- In2AsSb [#115]: MACE-MPA-0 (machine-learned potential) (remark: without LO-TO splitting) maximum zone-center phonon frequency (no LO-TO splitting) 194 cm-1
- lithium aluminum disulfide [#160]: PBE+D3(BJ) (remark: doubtful) harmonic mean of the directional hole effective masses 0.857 m0
- L12 Ni3Fe [Pm-3m]: DFT (PBEsol) bulk modulus K 224 GPa
- rock-salt ScN [Fm-3m]: optB88-vdW V/N 11.4 Å³ per atom [experiment: volume = 10.94 Å³/atom (diffraction)]
- Mg4TeO7 [F-43m], -3.6% biaxial strain in the (001) plane, other dimensions held: HSE06@PBE calculated minimum direct band gap 2.882 eV
- MgAgInSn [#216], constrained to the MgAgHgSn lattice: r2SCAN meta-GGA calculated band gap 0.00 eV
- indium monophosphide [#140]: MACE-MPA-0 (machine-learned potential) V/N 21.4 Å³ per atom [experiment: InP (F-43m): volume = 25.41 Å³/atom (diffraction)]
- CSi2 [P-3m1], -0.75% uniaxial strain along [11-20]: Tersoff (force field) V/N 12.7 Å³ per atom
- B32 LiIn: MACE-MPA-0 (machine-learned potential) (remark: without LO-TO splitting) maximum zone-center phonon frequency (no LO-TO splitting) 263 cm-1
- tetragonal strontium titanium trioxide: DFT (PBEsol) lattice constant a 5.496 angstrom, cell length c 7.816 angstrom, theoretical density 5.162 g/cm³, average nearest-neighbor distance 2.088 angstrom [experiment: a = 5.51, c = 7.798 Å (tetragonal, below 105 K); SrTiO3 (Pm-3m): density = 5.1 g/cm³]
- TaNb2C3 [#38]: PET-OMat-S (machine-learned potential) Voigt–Reuss–Hill shear modulus 92.42 GPa, isotropic Young's modulus in the Voigt–Reuss–Hill (VRH) scheme 248.6 GPa
- WMo [#65], ε_biax = +2% in the (100) plane, all other strains zero: PET-OMat-S (machine-learned potential) energy difference ΔE with respect to the unstrained lattice 24.21 meV atom⁻¹, avg. in-plane stress (+ = tension) 11.59 GPa
- Sn4SiC3 [Pmm2], at 1.5 GPa: rVV10 V/N 19.0 Å³ per atom
- zinc telluride [#181], +1.5% biaxial strain parallel to (0001): DFT (PBEsol) energy difference ΔE with respect to the unstrained lattice 2.802 meV atom⁻¹, avg. in-plane stress (+ = tension) 1.252 GPa
- AgGaB4C4 [P2/m]: PET-OMat-S (machine-learned potential) ΔEf 0.19 eV per atom
- carborundum [#225], constrained to the GeC lattice: DFT (PBE) average DOS within approximately ±0.2 eV of the Fermi level 0.342 states/eV per atom, avg. Fermi velocity vF 6.223 10⁵ m/s, C11 40.56 GPa, C12 77.14 GPa, C44 153.7 GPa